In experiments on unstrained AlAs (F-43m), the volume is 22.67 Å³/atom (diffraction). PBE+D3 gives zincblende aluminium arsenide in F-43m (+1.6% uniaxial strain along [001]) a mean atomic volume of 23.2 Å³ per atom. EAM (force field) gives 3C-elemental silver (+4.5% shear strain between [110] and [001]) a ΔE vs. the undeformed cell of 6.156 meV atom⁻¹ and a shear stress τ of 2.564 GPa.